DFT results

PBE predicts that ZrSiO4 (zirconium silicate) (Pmma) has a ΔE_f of -3.0 eV atom⁻¹. When ZrSiO4 (I41/amd) is measured, the formation enthalpy is -2035 kJ/mol, or -3.516 eV/atom (powder, 298 K, oxide melt solution calorimetry).

PBEsol+D3(BJ) predicts that Heusler LiAg2Sn (Fm-3m) (remark: doubtful: it includes the strain energy of another functional's geometry) has a ΔE_f of -0.2 eV atom⁻¹.

PBEsol predicts that ScAu2 (I4/mmm) has a ΔE_f of -0.8 eV atom⁻¹. When ScAu2 (I4/mmm) is measured, the formation enthalpy is -250.2 kJ/mol (high-temperature direct synthesis calorimetry).

r2SCAN predicts that InGaSe3 (R32) has a ΔE_f of -0.6 eV atom⁻¹.

AM05 predicts that K5Cl4I (R-3m) (remark: doubtful: it includes the strain energy of another functional's geometry) has a ΔE_f of -1.8 eV atom⁻¹.

PBE gives ErHf4Fe5Sn5 (R3m) a ΔE_f of -0.1 eV atom⁻¹.

PBE predicts that TaCu (C2/m) (remark: doubtful: it includes the strain energy of another functional's geometry) has a ΔE_f of 0.3 eV atom⁻¹.

PBE predicts that FePdB2 (Pmc21) has a ΔE_f of -0.1 eV atom⁻¹.

PET-MAD-S 1.6 (machine-learned potential) gives NaCdP (P63mc) a ΔE_f of -0.4 eV atom⁻¹.

PBE gives Lu3Co6Ga2 (Im-3m) a ΔE_f of -0.4 eV atom⁻¹.

TPSS predicts that TaVO5 (I4mm) (remark: doubtful: it includes the strain energy of another functional's geometry) has a ΔE_f of -2.4 eV atom⁻¹.

PBEsol predicts that TiMg (Pm-3m) has a ΔE_f of 0.3 eV atom⁻¹.